We ran HSE06@PBE on a (1 0 0) slab of cassiterite (O2Sn) (11.9-Å-thick slab) and found that its VBM depth below vacuum is 9.30 eV. Experimentally, O2Sn (P42/mnm) has an ionisation energy of 8.6 eV. We ran PBEsol on a F atom occupying an O lattice site in anatase-type O2Zr [I4_1/amd] (25% F-doped) and found that its theoretical widest DOS gap near the Fermi level EF is 2.820 eV and its theoretical electronic gap between occupied and empty levels is 0.000 eV. Measurements on undoped O2Zr (P21/c) find a band gap of 5.5 eV.